Simulation summary

Formula & Symmetry & Case & Method & Remark & Result & measured \\
\hline
Cd3MgSTe3 & P3m1 & - & DFT-r2SCAN & - & hole mass (harmonic mean over directions) 0.309 m_e & - \\
barium zirconium oxide (BaZrO₃) & P6₃/mmc & - & DFT-r2SCAN & - & volume 15.5 Å³ per atom & BaZrO3 (Pm-3m): volume 14.73 Å³/atom (diffraction) \\
hexagonal diamond Si & P63/mmc & -0.75% biaxial strain in the (0001) plane & SCC-DFTB (tight binding) & without LO-TO splitting & highest zone-center phonon frequency 512 cm⁻¹ & unstrained Si (4-layer polytype, P63/mmc): highest zone-centre phonon 516 cm⁻¹ (powder, Raman at room temperature) \\
Ni₄Pt & I4/m & uniaxial strain ∥ [110]: -3% & N12 & - & net magnetic moment 0.54 μB per atom & - \\
CdLa₂O₆Pb & R3 & - & DFT-r2SCAN & - & mean electron effective mass 0.58 electron masses & - \\
Ba₂Br₆KTl & R3 & - & DFT-HSE06 & without LO-TO splitting & highest zone-center phonon frequency 128 cm⁻¹ & - \\
ThCdNAs & R-3m & -1.5% uniaxial strain along [11-20] & DFT-PBEsol & - & energy relative to the unstrained cell 1.831 meV/atom; uniaxial stress, positive in tension -1.927 GPa & - \\
YZrIr2Al & I-4m2 & +1.2% uniaxial strain along [001] & DFT-r2SCAN & - & lattice constant a 4.110 Å; lattice constant c 11.79 Å; density 9.859 g/cm³; mean distance to the nearest neighbour 2.733 Å; shortest distance from Al to its first shell of neighbours 2.633 Å; longest distance from Al to its first shell of neighbours 2.906 Å & - \\
AgGe₂P₄Si & Fmm2 & - & SevenNet-0 (machine-learned potential) & doubtful: it relaxed to a cell whose proportions differ from the given one's by over 8% & volume 21.3 Å³ per atom & - \\
InSnY₂ & Amm2 & - & r2SCAN+rVV10 & - & density of states within about 0.2 eV of the Fermi level 0.656 states/eV per atom; mean Fermi velocity 3.942 10⁵ m/s & - \\
SrPdAuAg & I-4m2 & on the lattice of CaPdAuAg & r2SCAN+SOC & - & density of states within about 0.2 eV of the Fermi level 0.228 states/eV per atom; mean Fermi velocity 8.745 10⁵ m/s & - \\
PdWP2 & P63/mmc & - & DFT-r2SCAN & - & resistivity from phonons at 300 K (in the basal plane) 49.12 μΩ cm; resistivity from phonons at 300 K (along c) 38.30 μΩ cm; electron-phonon coupling constant λ 0.429; electrons' mean free path at 300 K 6.348 nm & - \\